Calculated properties

Within GW (G₀W₀@PBE), SnGeSi2O8 (Cmm2) is found to have a calculated direct band gap of 4.810 eV.
GaAlAsSb (R3m) (+1% uniaxial strain along [0001]) was studied in HSE06@PBE, where its calculated band gap Eg equals 1.00 eV.
β-tin Ge (I4₁/amd) was studied in GFN1-xTB (tight binding), where its mean atomic volume equals 19.2 Å^3/atom. When Ge (Fd-3m) is measured, the volume is 22.63 Å³/atom (298 K, diffraction).
Within PBE, WTi₃Si₄ (Pmm2) (ε_[001] = -1.5%, uniaxial) is found to have a mean atomic volume of 14.8 Å^3/atom.
Within PBE+D3, Bi₄SeS (P3̄m1) is found to have a near-Fermi-level density of states (DOS, window half-width ≈ 0.4 eV) of 0.414 states/eV per atom.
Within PBEsol, Al₂GeSiO₇ (Cm) is found to have a formation energy per atom of -2.60 eV per atom.
Within r2SCAN, Na₄AgF₃Br₂ (Immm) (ε_[010] = +2%, uniaxial) is found to have a calculated direct band gap of 2.159 eV.
SnGe (P6₃/mmc) was studied in PBEsol, where its mean Fermi velocity ⟨vF⟩ equals 9.235 10⁵ m/s and its E − E(P3m1) equals 75.59 meV per atom.
Within PBE, an atomically thin sheet of Ge₂MoCrTe₆ is found to have an electron affinity χ of 4.80 eV.
Ni₂Al₅ (I4/mmm) (ε_[110] = -1.2%, uniaxial) was studied in PBEsol, where its near-Fermi-level density of states (DOS, window half-width ≈ 0.2 eV) equals 0.326 states/eV per atom.
K₂TaNbO₆ (P4mm) was studied in HSE06@PBE, where its calculated direct band gap equals 3.731 eV.
cubic K₃Sb (Fm3̄m) (at a pressure of 2 GPa) was studied in LDA, where its minimum optical phonon frequency ω_min at the Γ point (imaginary modes negative) equals 81.35 cm^-1.
Within SevenNet-l3i5 (machine-learned potential), Pb2NbRuO6 (P4/mmm) is found to have an elastic tensor component C44 of 48.50 GPa.
TaNbS₄ (P6̄m2) was studied in rev-vdW-DF2, where its minimum optical phonon frequency ω_min at the Γ point (imaginary modes negative) equals 27.68 cm^-1.
Within r2SCAN, alpha-CoSO₄ (-2.4% biaxial strain parallel to (100)) is found to have a highest spin magnetic moment among all atomic sites of 2.724 μB, a strain energy Es of 5.803 meV per atom and an average in-plane stress (tensile positive) of -3.087 GPa. Experiment gives unstrained CoSO4 (α, Cmcm) an ordered moment of 3.3 μB (for Co, 4.2 K).
Within r2SCAN+rVV10, TaMoSSe3 (P3m1) (-1% biaxial strain in the (0001) plane) is found to have a calculated band gap Eg of 0.00 eV.
Within PBEsol0, zinc-blende GaP (F-43m) is found to have a calculated band gap Eg of 2.91 eV. In the lab, it shows a band gap of 2.24 eV (sphalerite, 298 K).
NaAgClBr (R3m) (+3% biaxial strain parallel to (0001)) was studied in PBE, where its mean atomic volume equals 25.0 Å^3/atom.
CuGaS₂ (P3m1) (+1% biaxial strain parallel to (0001)) was studied in PBEsol (remark: doubtful), where its mean nearest-neighbour (NN) spacing equals 2.257 Å and its distance from sulfur to the closest atom in its first coordination shell equals 2.231 Å.
CsTlCl3 (Fm-3m) (-1% biaxial strain in the (001) plane) was studied in r2SCAN, where its me* equals 0.30 m_0.
Within r2SCAN+rVV10, AlB₂N₃ (Cm) (at a pressure of 3 GPa) is found to have a mean atomic volume of 8.7 Å^3/atom.
Within LDA, fcc Pt is found to have a mass per unit volume of 22.04 g/cm³, a mean nearest-neighbour (NN) spacing of 2.750 Å, a cell parameter a of 3.889 Å and an average distance from the Pt site to its 12 nearest neighbors of 2.750 Å. When it is measured, the density is 21.45 g/cm³ (native platinum) and a = 3.924 Å (fcc).
omega-phase Ti was studied in PBE, where its near-Fermi-level density of states (DOS, window half-width ≈ 0.2 eV) equals 0.977 states/eV per atom, its mean Fermi velocity ⟨vF⟩ equals 2.208 10⁵ m/s and its E − E_bcc equals -116.2 meV per atom.
Within r2SCAN, wurtzite InAs is found to have a minimum optical phonon frequency ω_min at the Γ point (imaginary modes negative) of 41.78 cm^-1.
Ba₂ZrTiO₆ (P4/mmm) (ε_[110] = +2.4%, uniaxial) was studied in PBE, where its orientationally averaged effective hole mass (harmonic average) equals 1.312 m_0, its strain energy Es equals 5.814 meV per atom and its tension-positive uniaxial stress equals 5.561 GPa.
Cs3Na2Br5 (I4/mmm) was studied in r2SCAN, where its mean atomic volume equals 41.4 Å^3/atom.
Within r2SCAN, rock-salt TaC (Fm-3m) (-2.4% biaxial strain in the (001) plane) is found to have a mean atomic volume of 10.7 Å^3/atom. In the lab, unstrained TaC (Fm-3m) shows a volume of 11.04 Å³/atom (diffraction).
Mg₂STe (P3m1) (-2% biaxial strain parallel to (112̄0)) was studied in PBEsol, where its cell parameter a equals 4.238 Å, its unit-cell edge length c equals 6.797 Å, its mass per unit volume equals 3.204 g/cm³, its mean nearest-neighbour (NN) spacing equals 2.514 Å, its distance from tellurium to the closest atom in its first coordination shell equals 2.700 Å and its longest Te bond length in the first coordination shell equals 2.780 Å.
WO₂ (P4₂/mnm) (same cell size and shape as SnO₂) was studied in PBE, where its bulk modulus K equals 168 GPa.
Al₄SnO₈ (C2/m) (+0.75% biaxial strain parallel to (001)) was studied in SevenNet-0 (machine-learned potential), where its mean atomic volume equals 11.0 Å^3/atom.
Ga5Te3S2 (I4/mmm) (at 1 GPa) was studied in PBE+D3(BJ), where its relative volume change equals -1.860 %.
Within PBEsol, γ-GeTe (Pnma) (remark: doubtful) is found to have a mean atomic volume of 26.5 Å^3/atom. In the lab, GeTe (Fm-3m) shows a volume of 27.16 Å³/atom (diffraction).